When Zr3SiSe [Cmcm] (+2.4% biaxial strain in the (001) plane) is calculated with HSE, the lowest optical phonon at the zone centre (negative if imaginary) is 76.02 cm⁻¹. We ran vdW-DF2 on GeZr₂S₃Se₃ [P3m1, No. 156] (+1.5% biaxial strain in the (10-10) plane) and found that its lowest optical phonon at the zone centre (negative if imaginary) is 15.26 cm⁻¹. Experiment gives PbFCl (P4/nmm) a volume of 20.31 Å³/atom (diffraction). When matlockite (PbFCl) [P4/nmm, No. 129] is calculated with vdW-DF3-opt1, the volume is 20.0 Å³ per atom. When Nb₃HfCN₃ [I4mm, No. 107] is calculated with GGA-PBEsol, the volume is 10.9 Å³ per atom. When Rb₂NaAuO [P4/mmm, No. 123] is calculated with SevenNet-l3i5+D3(BJ) (machine-learned potential), the formation energy is -0.76 eV per atom. When MgZnPb2Br8 [C2/m] (-1.5% uniaxial strain along [010]) is calculated with r²SCAN+D3(BJ), the volume is 30.3 Å³ per atom. Measurements on TiAl3 (I4/mmm) find a formation enthalpy of -145.6 kJ/mol, or -0.3773 eV/atom (300 K). When D022 titanium trialuminide is calculated with rev-vdW-DF2, the formation energy is -0.41 eV per atom. When Pd₅In₇ [I4mm, No. 107] is calculated with r²SCAN, the density is 9.020 g/cm³, the mean distance to the nearest neighbour is 2.716 Å, the lattice constant a is 8.775 Å, the lattice constant c is 6.388 Å and the mean distance from the In site to its first shell of neighbours is 2.876 Å. We ran PET-OMat-S (machine-learned potential) on Si₃GeS₄Se₄ [P1, No. 1] and found that its transverse speed of sound in a polycrystal is 2.085 km/s and its elastic Debye temperature is 231.2 K. When AgCd₂AlS₄ [I4̄2m, No. 121] is calculated with r²SCAN+D4 (remark: doubtful), the hole mass (harmonic mean over directions) is 1.315 m_e. When Ni₂MgSb [Fm3̄m, No. 225] is calculated with GGA-PBEsol (remark: without LO-TO splitting), the highest zone-center phonon frequency is 283 cm⁻¹. We ran HSE on SrYGa₂ [Amm2, No. 38] (remark: doubtful: it includes the strain energy of another functional's geometry) and found that its formation energy is -0.51 eV per atom.